Calculated properties

Crystal & Symmetry & Case & experiment & Method & Result \\
\hline
rhombohedral BBa$_2$IN$_2$ & R$\bar{3}$m, no. 166 & - & - & DFT (LDA) & min. optical phonon freq. at Γ (imag. as negative) 41.36 1/cm \\
rhombohedral Fe$_2$O$_3$ & R$\bar{3}$c, no. 167 & - & ordered moment 4.9 μB (hematite, for Fe, bulk) & DFT (LDA) & average DOS within approximately ±0.4 eV of the Fermi level 0.887 states/eV per atom; electron spin polarization in an energy window around E$_F$ -74.82 %; largest atomic spin magnetic moment 0.937 Bohr magnetons \\
orthorhombic AsCa$_2$ClMg$_2$S$_2$ & Imm2, no. 44 & - & - & DFT-PBEsol & hole eff. mass (directional harmonic avg.) 0.529 m₀ \\
AlB2-type YB2 & P6/mmm & - & - & MS2 & average DOS within approximately ±0.4 eV of the Fermi level 0.312 states/eV per atom \\
Sr5CdO6 & C2/m & - & - & PBEsol+D3 & calculated minimum direct band gap 2.613 eV \\
In5P3AsSb & Cm & +2.25% biaxial strain in the (001) plane & - & DFT (r2SCAN) & volume per atom 28.7 Å³/atom \\
hexagonal PtSn & - & - & volume 19.78 Å³/atom (diffraction) & PET-OMat-S (machine-learned potential) & volume per atom 20.8 Å³/atom \\
4H-CSi & - & -3.6% isotropic strain within the (0001) plane & unstrained CSi (cubic, F-43m): smallest direct gap 6.0 eV (300 K) & hybrid DFT (HSE06) & calculated minimum direct band gap 4.284 eV \\